Simulation summary

[DFT (LDA)] calomel (mercury(I) chloride), +1% biaxial strain in the (100) plane: calculated smallest direct gap = 2.705 eV
[DFT-PBEsol] trigonal TaNbVN3 in P3m1, no. 156, at 6 GPa: lattice constant a = 2.885 Å, lattice constant c = 16.05 Å, density = 10.54 g/cm³, mean distance to the nearest neighbour = 2.127 Å, shortest distance from N to its first shell of neighbours = 2.070 Å, longest distance from N to its first shell of neighbours = 2.177 Å
[GFN1-xTB (tight binding)] gallium nitride: shear modulus (Hill average) = 52.91 GPa, Young's modulus (Hill average) = 134.4 GPa, elastic constant C11 = 175.5 GPa, elastic constant C12 = 64.33 GPa, elastic constant C13 = 49.30 GPa, elastic constant C33 = 201.1 GPa [experiment: shear modulus 123 GPa (isotropic average of measured elastic constants), Young's modulus 308 GPa (single crystal), C11 390 GPa (wurtzite, single crystal, bulk), C12 145 GPa (wurtzite), C13 106 GPa (single crystal, 300 K), C33 387 GPa (wurtzite, 300 K)]
[vdW-DF-C09] orthorhombic magnesium ferrite in Cmcm, no. 63: magnetic moment = 0.0 μB/atom [experiment: MgFe2O4 (spinel, Fd-3m): saturation moment per atom 0.157 μB]
[r2SCAN+rVV10] hexagonal Ti3ReS8 in P-6m2, no. 187 (remark: doubtful): density of states within about 0.4 eV of the Fermi level = 0.350 states/eV per atom, spin polarisation near the Fermi level = 11.55 %
[DFT-PBEsol] hexagonal Nb4P2O in P-6m2, no. 187: volume = 15 Å³/atom
[r2SCAN+D3(BJ)-ATM] monoclinic Ca4GeN4 in P21/c, no. 14: calculated band gap = 1.8 eV
[PBE+U] rhombohedral Li3Fe3TiO8 in R-3m, no. 166: lattice constant a = 5.972 Å, lattice constant c = 14.74 Å